Computed values

Formula  Space group  System  Theory  Remark  Result  measured
LaAu6Si2  P4/mmm  -  r2SCAN  -  volume 18.7 Å^3/atom  -
Co3Rh2PtNi2  Cm, no. 8  -  r2SCAN  -  formation energy -0.02 eV atom⁻¹  -
Sc4CoCu2Ga  R-3m, no. 166  -1.2% biaxial strain in the (10-10) plane  r2SCAN  -  length of lattice vector c 22.10 Å; mass per unit volume 5.439 g/cm3; avg. NN distance r_NN 2.697 Å; min. Ga–1NN distance 2.839 Å; maximum first-shell Ga–neighbour separation r_max 3.232 Å; strain perpendicular to the (10-10) plane 1.087 %  -
VSi2C3  Cmc21, no. 36  -  HSE06  -  maximum local spin moment 1.138 μB  -
Cu2MoBr6  R-3, no. 148  -  rev-vdW-DF2  -  formation energy -0.62 eV atom⁻¹  -
TiTaNi2Al4  Pmm2, no. 25  -  PET-OMat-S (machine-learned potential)  -  volume 14.5 Å^3/atom  -
Al2Ti2O7  C2/m, no. 12  -  r2SCAN  -  average nearest-neighbor distance at the 7-coordinate Ti site 2.246 Å  -
Sn2Ge5Te7  R-3m, no. 166  -  LDA  -  calculated lowest direct bandgap 0.163 eV  -
YLi2Ga2  I4/mmm, no. 139  -  PET-OMat-S (machine-learned potential)  without LO-TO splitting  highest-frequency Γ mode without LO–TO splitting 458 cm⁻¹  -
HfFe6Ir  P4/mmm, no. 123  -  PBEsol  -  calculated VBM–CBM gap 0.00 eV  -
PbMgSSe  R-3m, no. 166  -  SCAN+rVV10  doubtful: it includes the strain energy of another functional's geometry  formation energy -1.02 eV atom⁻¹  -
Hf2SnV2S10  P-3m1  -  PET-OMat-S (machine-learned potential)  doubtful: it includes the strain energy of another functional's geometry  formation energy -0.97 eV atom⁻¹  -
C23H11F5Se2S2  P-1, no. 2  -  rVV10  doubtful  unit-cell edge length a 8.508 Å; length of lattice vector c 12.38 Å  -
Ge8H24N6NiO4  P-1, no. 2  -  HSE06+SOC  -  maximum local spin moment 1.653 μB; maximum absolute site-resolved orbital moment m_orb 0.141 μB  -
Sc4TaCd5  P4/mmm, no. 123  -  r2SCAN  -  single-crystal elastic constant C33 98.74 GPa; single-crystal elastic constant C44 71.54 GPa; ν (Hill average) 0.331  -
BS  P63/mmc, no. 194  -  r2SCAN+rVV10  -  formation energy 0.87 eV atom⁻¹  -
C14H8N2Se3  Pca21, no. 29  at 2 GPa  HSE06+D3  -  volume 11.0 Å^3/atom  C14H8N2Se3 (Pca21) at ambient pressure: volume 12.67 Å³/atom (296 K, diffraction)
Fe7Ru  Fm-3m  -  r2SCAN+rVV10  -  formation energy 0.15 eV atom⁻¹  -
SrCu2BiF8  P-1, no. 2  -  PBEsol  -  calculated VBM–CBM gap 0.00 eV  -
TiBr2Cl  Ama2, no. 40  -  r2SCAN+rVV10  -  unit-cell edge length a 5.816 Å; b lattice parameter 6.544 Å; length of lattice vector c 11.17 Å; mass per unit volume 3.797 g/cm3; avg. NN distance r_NN 2.483 Å  -
DyPr4Fe25  Cmmm  -  PBE  4f levels left out  calculated lowest unoccupied minus highest occupied band energy on the Brillouin-zone sampling grid (can exceed the band gap, 0 if smaller than 0.1 eV) 0.00 eV  -
CaAg2Al  P63/mmc, no. 194  -  PET-OMAD-S (machine-learned potential)  -  formation energy -0.28 eV atom⁻¹  -
BaIn2  Imma, no. 74  -  r2SCAN+rVV10  -  formation energy -0.67 eV atom⁻¹  -
Sr2ScBiO6  Fm-3m, no. 225  -  HSE06  -  formation energy -2.48 eV atom⁻¹  -
MgMn4Se2Te3  I-4m2, no. 119  spins ferromagnetic  r2SCAN  -  maximum local spin moment 4.486 μB  -
Ca2AsH  P4/nmm  on the lattice of Ca2SbH  PET-OMat-S (machine-learned potential)  -  single-crystal elastic constant C11 28.01 GPa; single-crystal elastic constant C12 40.43 GPa; single-crystal elastic constant C13 9.02 GPa; single-crystal elastic constant C33 64.10 GPa; single-crystal elastic constant C44 17.57 GPa  -
TiSnPtSe6  Cm  -  r2SCAN+rVV10  -  average nearest-neighbor distance at the 3-coordinate Se site 2.604 Å  -
SrMnWO6  P312, no. 149  -  PBEsol  -  compression modulus 107 GPa  -
Ta3Nb3Pt2  Pmm2, no. 25  -  AM05  -  calculated VBM–CBM gap 0.00 eV  -
Co3NP  Cmcm  -  r2SCAN  -  compression modulus 266 GPa  -
HfS2O6  P-3m1, no. 164  -  optB88-vdW  -  electron effective mass m* 0.82 m_0  -
Cu2SiS2Te  Imm2, no. 44  -  GW (G0W0 from HSE06)  -  calculated VBM–CBM gap 1.48 eV  -